| Compound | Symmetry | System | Theory | Remark | Result | experiment |
|---|---|---|---|---|---|---|
| CaLa3Pt8 | R3m | - | DFT-PBEsol | - | density of states N(E) averaged over approximately E_F ± 0.4 eV 0.534 states/eV per atom | - |
| Ca2AlGeAs | P-1 | Si substituting for As, 1 in 6 | r2SCAN+rVV10 | - | substitution energy 2.67 eV | - |
| Mg3AlB8 | P6/mmm | - | DFT-r2SCAN | - | lattice parameter a 3.051 angstrom; lattice constant c 13.68 angstrom | - |
| L21 ErAg2In | - | - | DFT-r2SCAN | - | cell volume per atom 20.8 A^3/atom | volume = 20.37 Å³/atom (diffraction) |
| ordered Cd0.5Hg0.5S0.5Se0.5 | P3m1 | point defect Al_{Hg} (next to 1 S and 3 Se), doped with 12.5% aluminum | DFT-r2SCAN | - | lattice parameter a 4.254 angstrom; lattice constant c 13.92 angstrom; mean distance between the dopant and its 4 nearest neighbours 2.398 angstrom; change in cell volume per atom -0.581 % | - |
| CuWO3F2 | P2_1/m | point defect Fe_{Cu}, 1/4 substitution | DFT-r2SCAN | - | cell spin magnetic moment 7 μB; highest spin moment of any atom 4.001 μB | - |
| Mg3Se2Te | Cc | point defect Sb_{Te}, 1/8 substitution | HISS | - | calculated max. energy gap near E_F 1.562 eV; calculated energy gap between occupied and unoccupied states 1.440 eV; cell spin magnetic moment 1 μB; highest spin moment of any atom 0.365 μB | - |
| Mg3ZnO4 | C2/m | neutral O vacancy (site 3 of 4), 32-atom cell | DD-r2SCANH | - | calculated max. energy gap near E_F 3.222 eV; calculated energy gap between occupied and unoccupied states 3.222 eV | - |
| stannous sulfide (SnS) | I4/m | - | MS0 | doubtful: it includes the strain energy of another functional's geometry | ΔE_f -0.33 eV per atom | SnS (Pnma): formation enthalpy = -101.8 kJ/mol (298 K) |
| Rb2H2SeO2Cl4 | Cmc21 | neutral Li interstitial, 44-atom cell | DFT-PBEsol | - | cell spin magnetic moment 1 μB; highest spin moment of any atom 0.199 μB | - |
| ordered CdS0.6Se0.4 (010) | Imm2 | slab thickness = 10.5 Å | DFT-HSE06 | - | calculated electronic band gap 2.31 eV | - |
| Hg2ZnS3 (010) | Cmc2_1 | slab thickness = 7.0 Å | DFT-r2SCAN | - | calculated smallest valence-to-conduction band gap at the same k-point 1.427 eV | - |
| BaCuSi2P3 | P21/m | Al substituting for Si, 1 in 8 | PET-OMAD-S (machine-learned potential) | - | substitution energy -0.02 eV | - |
| BaCaZn | - | (110) film, about 11 Å thick | optPBE-vdW | - | E_vac − E_F 2.80 eV | - |
| BaRh2In | R-3m | - | DFT-r2SCAN | - | lattice parameter a 4.656 angstrom; lattice constant c 16.59 angstrom; D_calc 7.325 g/cm^3; nearest-neighbor distance averaged over all atoms 2.758 angstrom; avg. distance from Ba to its 2 NNs 2.950 angstrom | - |
| Ti4AgCu3Al4 | Amm2 | - | DFT-PBEsol | - | density of states N(E) averaged over approximately E_F ± 0.4 eV 0.833 states/eV per atom; electron spin polarization in an energy window around E_F -4.51 %; highest spin moment of any atom 0.894 μB | - |